Computed values

Q: What does PBEsol+SOC give for fcc ErH2 (+1% biaxial strain parallel to (110))?
A: The density of states within about 0.2 eV of the Fermi level is 1.894 states/eV per atom, the largest spin moment on one atom is 2.381 μB and the largest orbital moment on one atom, in size is 3.400 μB.
In experiments on unstrained ErH2 (Fm-3m), the ordered moment is 2.75 μB (powder, for Er, 166Er Mössbauer hyperfine field).

Q: What does DFT-HSE06 give for Hf2ZrNbN4 (P3m1)?
A: The density of states within about 0.2 eV of the Fermi level is 0.294 states/eV per atom.

Q: What does DFT (LDA) give for Nb2Ag (I4/mcm) (remark: doubtful: the average over energy may be far from the value at the Fermi level itself, and can even change the other way)?
A: The density of states within about 0.2 eV of the Fermi level is 1.184 states/eV per atom.

Task: estimate the DFT (LDA) result for VPdNi2Ge2 (P4mm) (at 15 GPa).
Answer: density of states within about 0.2 eV of the Fermi level 0.846 states/eV per atom

Task: estimate the WC+SOC result for LaNi2Sn (R-3m).
Answer: density of states within about 0.2 eV of the Fermi level 0.850 states/eV per atom and mean Fermi velocity 3.578 10⁵ m/s

Q: What does DFT-HSE06 give for PbGe (C2/m) (at a pressure of 2 GPa)?
A: The density of states within about 0.2 eV of the Fermi level is 0.081 states/eV per atom.

Q: What does DFT-HSE06 give for Sr3Ga2SnSi (Imm2)?
A: The density of states within about 0.2 eV of the Fermi level is 0.249 states/eV per atom.

Q: What does BEEF-vdW give for Co2NiAl (P4/mmm) (at 12 GPa)?
A: The density of states within about 0.2 eV of the Fermi level is 1.145 states/eV per atom, the mean Fermi velocity is 1.904 10⁵ m/s, the spin polarisation near the Fermi level is -76.22 % and the largest spin moment on one atom is 1.344 μB.

Task: estimate the DFT-PBEsol result for NiCu2In4 (R-3m) (+1% biaxial strain parallel to (0001)).
Answer: density of states within about 0.2 eV of the Fermi level 0.433 states/eV per atom, energy relative to the unstrained cell 0.969 meV/atom and mean in-plane stress, positive in tension 0.912 GPa

Task: estimate the DFT-PBEsol result for HfTiWSi6 (P2).
Answer: density of states within about 0.2 eV of the Fermi level 0.253 states/eV per atom, shear modulus (Hill average) 137.4 GPa, Young's modulus (Hill average) 326.7 GPa, Poisson's ratio (Hill average) 0.189, longitudinal speed of sound in a polycrystal 6.905 km/s and transverse speed of sound in a polycrystal 4.277 km/s

Q: What does DFT (LDA) give for Sr2Mg2SiGe (P4mm)?
A: The density of states within about 0.2 eV of the Fermi level is 0.113 states/eV per atom.

Task: estimate the LDA (VWN) result for HfSnS2Te2 (P3m1).
Answer: density of states within about 0.2 eV of the Fermi level 0.248 states/eV per atom

Task: estimate the TPSS result for Co2Zn2Ge (P-3m1).
Answer: density of states within about 0.2 eV of the Fermi level 0.616 states/eV per atom

Q: What does DFT-PBEsol give for TiPdCuGa (F-43m)?
A: The density of states within about 0.2 eV of the Fermi level is 0.458 states/eV per atom, the mean Fermi velocity is 3.347 10⁵ m/s, the shear modulus (Hill average) is 30.29 GPa, the Young's modulus (Hill average) is 85.60 GPa, the elastic constant C11 is 168.6 GPa and the elastic constant C12 is 162.5 GPa.

Task: estimate the r2SCAN-L result for Ga4NAs3 (Amm2).
Answer: density of states within about 0.2 eV of the Fermi level 0.118 states/eV per atom

Task: estimate the SCAN+rVV10 result for Sn4N (Cmmm).
Answer: density of states within about 0.2 eV of the Fermi level 0.445 states/eV per atom

Q: What does DFT-PBEsol give for ZrRuNiMg (F-43m)?
A: The density of states within about 0.2 eV of the Fermi level is 0.364 states/eV per atom, the mean Fermi velocity is 3.470 10⁵ m/s, the shear modulus (Hill average) is 61.98 GPa, the Young's modulus (Hill average) is 163.4 GPa, the elastic constant C11 is 214.3 GPa and the elastic constant C12 is 117.3 GPa.

Task: estimate the HSEsol result for ZrNb2C (Cmmm).
Answer: density of states within about 0.2 eV of the Fermi level 0.391 states/eV per atom and mean Fermi velocity 4.427 10⁵ m/s

Task: estimate the DFT-HSE06 result for Sc3Al (Pm-3m).
Answer: density of states within about 0.2 eV of the Fermi level 1.095 states/eV per atom and mean Fermi velocity 3.375 10⁵ m/s

Task: estimate the DFT-PBEsol result for Ta5Pd2 (I4/mmm).
Answer: density of states within about 0.2 eV of the Fermi level 0.824 states/eV per atom

Q: What does SCAN give for Ti6N (P-31m)?
A: The density of states within about 0.2 eV of the Fermi level is 0.730 states/eV per atom.

Task: estimate the DFT (LDA) result for Zr5Cr (Cmmm).
Answer: density of states within about 0.2 eV of the Fermi level 1.610 states/eV per atom, spin polarisation near the Fermi level -23.10 % and largest spin moment on one atom 1.839 μB

Q: What does DFT-PBEsol give for V2FePd5 (I4/mmm)?
A: The density of states within about 0.2 eV of the Fermi level is 1.052 states/eV per atom, the spin polarisation near the Fermi level is -19.18 %, the shear modulus (Hill average) is 84.49 GPa, the Young's modulus (Hill average) is 223.0 GPa, the elastic constant C11 is 268.3 GPa and the elastic constant C12 is 189.4 GPa.

Q: What does vdW-DF3-opt2 give for AlB2-type NbB2 (+1.6% biaxial strain parallel to (10-10))?
A: The density of states within about 0.2 eV of the Fermi level is 0.362 states/eV per atom, the mean Fermi velocity is 7.868 10⁵ m/s, the energy relative to the unstrained cell is 8.862 meV/atom and the mean in-plane stress, positive in tension is 9.527 GPa.

Q: What does WC give for MgZrCu4 (F-43m)?
A: The density of states within about 0.2 eV of the Fermi level is 0.448 states/eV per atom.

Task: estimate the DFT-HSE06 result for D022 VNi3.
Answer: density of states within about 0.2 eV of the Fermi level 0.351 states/eV per atom and mean Fermi velocity 4.642 10⁵ m/s

Q: What does PBEsol+SOC give for Pd2NiGa (P4/mmm)?
A: The density of states within about 0.2 eV of the Fermi level is 0.902 states/eV per atom, the largest spin moment on one atom is 0.379 μB and the largest orbital moment on one atom, in size is 0.039 μB.

Q: What does DFT-HSE06 give for Si3Te4 (R-3m) (remark: doubtful)?
A: The density of states within about 0.2 eV of the Fermi level is 0.381 states/eV per atom.

Q: What does HISS give for ScMnRhPt (F-43m)?
A: The density of states within about 0.2 eV of the Fermi level is 0.195 states/eV per atom, the spin polarisation near the Fermi level is 89.47 %, the shear modulus (Hill average) is 57.35 GPa, the Young's modulus (Hill average) is 153.1 GPa, the elastic constant C11 is 187.9 GPa and the elastic constant C12 is 137.4 GPa.

Q: What does LAK give for TiPt2Ag (I4/mmm)?
A: The density of states within about 0.2 eV of the Fermi level is 0.460 states/eV per atom and the mean Fermi velocity is 4.569 10⁵ m/s.

Q: What does DFT-r2SCAN give for V3Al (P4/mmm)?
A: The density of states within about 0.2 eV of the Fermi level is 0.694 states/eV per atom and the mean Fermi velocity is 2.939 10⁵ m/s.

Q: What does DFT-HSE06 give for ZrAlGa2 (P4/mmm) (at the lattice parameters of ZrZnGa2)?
A: The density of states within about 0.2 eV of the Fermi level is 0.413 states/eV per atom and the mean Fermi velocity is 7.796 10⁵ m/s.